Simulation summary

MACE-MPA-0 (machine-learned potential) run on Sc2YN3 (Immm) finished: V/N = 12.7 Å^3/atom
PET-MAD-S 1.6 (machine-learned potential) run on In3GaSe4 (Cmmm), on the lattice of In3GaTe4 (remark: without LO-TO splitting) finished: maximum zone-center phonon frequency (no LO-TO splitting) = 130 cm-1
PBEsol run on LuPb2AsS6 (P4/mmm) finished: formation energy = -0.37 eV/atom
PBEsol run on AlGaPAs (Pm) finished: calculated VBM–CBM gap = 1.23 eV
PET-MAD-S 1.6 (machine-learned potential) run on GaAl3As4 (P-3m1) finished: V/N = 18.5 Å^3/atom
PET-MAD-S 1.6 (machine-learned potential) run on W2BSi (P-6m2) finished: formation energy = -0.10 eV/atom
PET-OMat-S (machine-learned potential) run on FeNi7 (Cmmm), uniaxial strain ∥ [001]: -2.4% finished: V/N = 10.7 Å^3/atom
PET-OMat-S (machine-learned potential) run on MnOsPtGa (R3m), uniaxial strain ∥ [0001]: +1.5% finished: total energy per atom referenced to zero strain = 2.620 meV atom⁻¹, applied uniaxial stress (σ > 0 for tension) = 3.828 GPa
PBEsol run on CsAgO (Cmcm) finished: V/N = 29.2 Å^3/atom [experiment: CsAgO (I4/m): volume 27.01 Å³/atom (diffraction)]
MACE-MPA-0 (machine-learned potential) run on ordered HgS0.2Te0.8 (R3m) finished: V/N = 35.1 Å^3/atom
PBE run on LiYS2 (R-3m) finished: D_calc = 3.253 g/cc, mean distance to the closest neighbouring atom = 2.733 Å, lattice parameter a = 3.908 Å, unit cell dimension c = 18.52 Å, mean distance d_avg of the 6 nearest atoms from the Li site = 2.732 Å [experiment: a = 3.898, c = 18.56 Å]
RPBE run on Lu2ScMg9 (P-3m1) finished: formation energy = -0.02 eV/atom
CHGNet 0.3.0 (machine-learned potential) run on 2H-copper aluminum dioxide, uniaxial strain ∥ [0001]: -4.5% finished: lowest ω_opt(Γ) (< 0 if imaginary) = -36.51 cm-1
HSE06 run on ordered Mg0.5Zn0.5Se (P3m1), P3m1 ordering, 12% unlike pairs (remark: doubtful: it includes the strain energy of another functional's geometry) finished: energy relative to the P3m1 ordering with 25% unlike pairs = -1.487 meV atom⁻¹
PBE+U run on Ca4Cr6O13 (I-43m) finished: V/N = 16.8 Å^3/atom
PBE run on Ba2SrTi3O9 (P3m1) finished: electron band mass = 1.32 m_e
GFN1-xTB (tight binding) run on WMoSe4 (P-6m2), +2.4% biaxial strain in the (0001) plane finished: calculated VBM–CBM gap = 0.72 eV [experiment: Mo0.5W0.5Se2 (monolayer, P63/mmc): optical gap 1.63 eV (monolayer, 12 K, photoluminescence)]
WC run on RhIrAl2 (P4/mmm) finished: density of states within about 0.2 eV of the Fermi energy = 0.319 states/eV per atom, avg. Fermi velocity v_F = 4.534 10⁵ m/s
r2SCAN run on M'-yttrium orthotantalate (P2/c) (remark: doubtful: it includes the strain energy of another functional's geometry) finished: relative energy E_rel (reference: P-4m2 structure) = -241.5 meV atom⁻¹
HSE06 run on AlBN2 (P-4m2), (110)-plane biaxial strain: -1% finished: calculated VBM–CBM gap = 4.31 eV
PBE+D3 run on K4CdAs2 (R-3m) finished: hole effective mass (harmonic mean over directions) = 1.765 m_e
r2SCAN+rVV10 run on MoSn2Se6 (C2/m) finished: magnetic moment = 0.16 μB per atom
PBE run on Sr2Fe2O5 (P4/mmm), NSP calculation finished: calculated VBM–CBM gap = 0.00 eV [experiment: Sr2Fe2O5 (Ima2): band gap 2.0 eV (film, optical transmission edge)]
HSE06@PBE run on double perovskite Cs2AgInF6 (Fm-3m), +3% uniaxial strain along [001] finished: calculated VBM–CBM gap = 3.94 eV